First-principles data

cubic Pd3V (space group #221) / PET-OMat-S (machine-learned potential) / bulk elastic modulus: 173 GPa [lab value: Pd3V (I4/mmm): bulk modulus = 180.3 GPa (ultrasonic sound velocities at 10 MHz)]
rhombohedral CuTa2V3 (space group #166) / LDA / D(E) averaged from about 0.4 eV below to about 0.4 eV above EF: 1.169 states/eV per atom
orthorhombic MoS2Se2Ta (space group #26), neutral S-site vacancy (next to 1 Mo and 2 Ta), 24-atom cell / r2SCAN+D3(BJ) / D(E) averaged from about 0.4 eV below to about 0.4 eV above EF: 0.366 states/eV per atom
tetragonal nickel(II) aluminate (NiAl2O4) (space group #141), Sc on the Ni site, 1 in 4 / r²SCAN / substitution energy E_sub: -5.98 eV
orthorhombic Ag2SiTe3 (space group #36) / r2SCAN+D3(BJ)+SOC (remark: doubtful: it includes the strain energy of another functional's geometry) / ΔHf: -0.05 eV atom⁻¹
tetragonal GaRhRuTa (space group #119), (100) surface plane, 10.3 Å film / HISS / D(E) averaged from about 0.2 eV below to about 0.2 eV above EF: 0.374 states/eV per atom
Cu4Al3 (space group R-3) / PBEsol / ΔHf: -0.20 eV atom⁻¹
graphite (carbon) (space group #194), Be on a lattice site (site 1 of 2), 1 in 48 / HSE06 (remark: doubtful: it includes the strain energy of another functional's geometry) / substitution energy E_sub: 5.46 eV
HfTeHI (space group R3m), sheet, 1 layer / SCAN / conduction-band effective mass: 1.16 m₀
BaSrCa2Cu2N2 (space group Amm2) / r2SCAN+D3(BJ)-ATM / mixing energy relative to SrCaCuN and BaCaCuN in the Cmcm structure: 3.344 meV per atom
monoclinic ordered Mn8Si0.5Ge0.5 (space group #12) / PBEsol / ΔHf: -0.10 eV atom⁻¹
tetragonal Mo3Ta2V (space group #123), (101) surface plane, 9.0 Å film / PET-MAD-S 1.6 (machine-learned potential) / surface energy γ: 3.18 J m⁻²
Mo2S10Ta2W, atomically thin sheet / mBEEF / calculated largest energy gap near the Fermi level: 1.165 eV / calculated HOMO-LUMO energy gap ΔEHL: 0.000 eV
hexagonal InPt3 (space group #194), neutral In-site vacancy, 24-atom cell, In-rich / r²SCAN / ΔEf: 3.28 eV
triclinic AuCoF6 (space group #2), atomically thin sheet, 2 layers / rMS-RPBEl / ionization energy: 8.17 eV
LuWO4 (space group P2/c), (010) surface, 11.0 Å film / PBEsol / electron work function: 3.71 eV
cubic IrPtSi (space group #216), (110) surface plane, 6.0 Å film / r²SCAN / electron work function: 5.29 eV
rhombohedral yttrium orthoscandate (YScO3) (space group #148) / r2SCAN+D3(BJ)-ATM / V/N: 13.0 Å³ per atom
CoVO4 (space group Cmcm), (100) surface, 8.1 Å film / HISS / calculated band gap Eg: 3.24 eV
GaAl4N5 (space group I-4) / TASK (remark: doubtful) / directionally averaged hole effective mass (harmonic mean): 0.679 m₀
monoclinic Ge4NiPd3 (space group #6), neutral Pd antisite on the Ni site, 32-atom cell / HSEsol / D(E) averaged from about 0.4 eV below to about 0.4 eV above EF: 0.232 states/eV per atom
tetragonal AgCaNi4 (space group #119) / PBEsol / bulk elastic modulus: 138 GPa
tetragonal Ir5MoV4 (space group #123), (110) surface plane, 7.7 Å film / MS-B86bl / electron work function: 4.76 eV
antifluorite dimagnesium silicide, (311) surface plane, 5.7 Å film / HSE12s / electron work function: 4.37 eV
BaCaPt2Ga2 (space group P-3m1), (11-20) surface, 6.6 Å film / HSE06 / electron work function: 3.03 eV
tetragonal Ag3TiZn12 (space group #123), In on the Ag site (site 1 of 2), 1 in 6 / r²SCAN / unit-cell edge length a: 3.974 Å / c-axis lattice parameter: 15.26 Å / average nearest-neighbor distance at the 12-coordinate dopant site: 2.840 Å / per-atom volume change ΔV/V0: 1.820 %
rhombohedral Fe7Pt6 (space group #166) / PET-OMat-S (machine-learned potential) / bulk elastic modulus: 212 GPa
Mg2Ni2Sc3, (110)-cut slab, about 11 Å thick (on the ordered crystal's own axes), with In for the outermost Mg / HSEsol / electron work function: 3.96 eV
rhombohedral zinc monoxide (ZnO) (space group #160), (11-20) surface plane, 4.8 Å film / PBEsol / surface energy γ: 1.08 J m⁻²
tetragonal Hf4Mn (space group #87), neutral C interstitial defect, 25-atom cell / MS0 / D(E) averaged from about 0.4 eV below to about 0.4 eV above EF: 0.846 states/eV per atom
rhombohedral AgCl3Sn (space group #148) / r2SCAN+rVV10 / directionally averaged hole effective mass (harmonic mean): 1.629 m₀
tetragonal Bi2O8SbV (space group #82) / TPSS (remark: doubtful: it includes the strain energy of another functional's geometry) / ΔHf: -1.62 eV atom⁻¹